Simulation summary

Crystal	Space group	Case	Theory	Remark	Result	lab value
cubic Ag3SO4F	P-43m, no. 215	uniaxially strained by -2% along [110]	PBEsol	-	wavenumber of the lowest-lying optical phonon at the Brillouin zone centre (negative if imaginary) 26.09 1/cm	-
trigonal CsGeSb	P3m1, no. 156	-	r2SCAN	-	mass density 4.987 g cm⁻³; average distance from each atom to its closest neighbor 3.054 angstrom; unit-cell parameter a 4.284 angstrom; c-axis lattice parameter 6.858 angstrom; mean Cs-site bond distance (CN = 6) 3.739 angstrom	-
CoNi3	R-3m	+2.4% biaxial strain in the (0001) plane, other dimensions held	r2SCAN	-	wavenumber of the lowest-lying optical phonon at the Brillouin zone centre (negative if imaginary) 100.3 1/cm	-
orthorhombic InSn2	Fmmm, no. 69	-	HSE06	-	computed band gap 0.00 eV	-
LiMgPdSn-type TiFeCoAl	-	-	LDA	-	formation enthalpy -0.67 eV atom⁻¹	-
tetragonal RbCsSe	P4/nmm, no. 129	-	r2SCAN	-	hole eff. mass (directional harmonic avg.) 2.002 m_0	-
HfZrCo2As2	P-4m2	-	r2SCAN+rVV10	-	computed band gap 1.39 eV	-
monoclinic Ag5Ge	C2/m, no. 12	-	BEEF-vdW	-	formation enthalpy 0.07 eV atom⁻¹	-
tetragonal La4Pd3O8	I4/mmm, no. 139	(001) plane strained biaxially by +0.8%	TM	-	computed band gap 0.00 eV	-
ZrCu2Ga	Fm-3m	-2.25% uniaxial strain along [111]	HSE06	-	wavenumber of the lowest-lying optical phonon at the Brillouin zone centre (negative if imaginary) 141.5 1/cm	-
cubic tricopper nitride (Cu3N)	Pm-3m, no. 221	(110) plane strained biaxially by +1.6%	MACE-MPA-0 (machine-learned potential)	-	wavenumber of the lowest-lying optical phonon at the Brillouin zone centre (negative if imaginary) 84.69 1/cm	-
triclinic trizinc divanadate (Zn3V2O8)	P-1, no. 2	P = 15 GPa	HSE06	-	computed minimum direct band gap 3.981 eV	Zn3V2O8 (Cmce) at ambient pressure: band gap = 2.96 eV (powder, UV-vis absorption edge with integrating sphere)
trigonal IrCu2	P-3m1, no. 164	-	BEEF-vdW	without LO-TO splitting	highest Γ-point phonon frequency 229 1/cm	-
tetragonal SrNi2As2	I4/mmm, no. 139	(100) plane strained biaxially by +1.5%	r2SCAN	without LO-TO splitting	highest Γ-point phonon frequency 242 1/cm	-
PtPb2	Fm-3m	on the lattice of PtIn2	PBEsol	-	DOS within ~0.2 eV of EF 0.401 states/eV per atom; ⟨vF⟩ 9.275 10⁵ m/s	-
trigonal Pb6STe5	P-3m1, no. 164	-	LDA	-	formation enthalpy -0.40 eV atom⁻¹	-
hexagonal NaAlAsH	P63mc, no. 186	uniaxially strained by +2% along [11-20]	PBEsol	without LO-TO splitting	highest Γ-point phonon frequency 1605 1/cm	-
cubic ScHfRh2	Fm-3m, no. 225	-	HSE06	-	wavenumber of the lowest-lying optical phonon at the Brillouin zone centre (negative if imaginary) 121.6 1/cm	-
V2Pt3Zn	P4/mmm	+0.75% uniaxial strain along [001]	PBEsol	-	cell volume per atom 13.9 A^3/atom	-
B2 IrAl	-	uniaxially strained by -2.25% along [001]	PBEsol	-	cell volume per atom 13.3 A^3/atom	-
orthorhombic K2NaI2Br	Immm, no. 71	-	DD-PBE0	-	computed band gap 6.37 eV	-
monoclinic Ca2CdZnSe2S2	C2, no. 5	-	PET-MAD-S 1.6 (machine-learned potential)	-	cell volume per atom 28.2 A^3/atom	-
cubic Ni3PdTl8	Pm-3m, no. 221	-	PBEsol	-	cell volume per atom 21.8 A^3/atom	-
cubic Zr4CP3	Pm-3m, no. 221	-	LDA	doubtful: it includes the strain energy of another functional's geometry	energy relative to the composition-weighted average of ZrC and ZrP in their Fm-3m forms 173.8 meV per atom	-
tetragonal BeAg2GeTe4	I-42m, no. 121	-	r2SCAN	-	computed band gap 0.00 eV	-
rhombohedral niobium(IV) telluride (NbTe2)	R3m, no. 160	-	optPBE-vdW	-	wavenumber of the lowest-lying optical phonon at the Brillouin zone centre (negative if imaginary) 93.04 1/cm	-
orthorhombic InAlPSb	Pmm2, no. 25	P = 2 GPa	AM05	-	cell volume per atom 26.6 A^3/atom	-
tetragonal LaBiV2O8	I-4m2, no. 119	-	PBE0	doubtful: it includes the strain energy of another functional's geometry	energy relative to the composition-weighted average of BiVO4 and LaVO4 in their I41/amd forms 5.136 meV per atom	-
rhombohedral CaZn2WO6	R3, no. 146	-	PBEsol	-	cell volume per atom 11.8 A^3/atom	-
AsGaO2S	P4mm	-	rVV10	-	wavenumber of the lowest-lying optical phonon at the Brillouin zone centre (negative if imaginary) -177.8 1/cm	-
Ni2PdSn	Cmcm	-	PBEsol	-	wavenumber of the lowest-lying optical phonon at the Brillouin zone centre (negative if imaginary) 63.93 1/cm; EPC constant λ 0.198; mean free path of electrons at 300 K 12.52 nm	-
orthorhombic CaLaNiCu	Amm2, no. 38	uniaxially strained by -4.5% along [001]	PBEsol	-	cell volume per atom 21.9 A^3/atom	-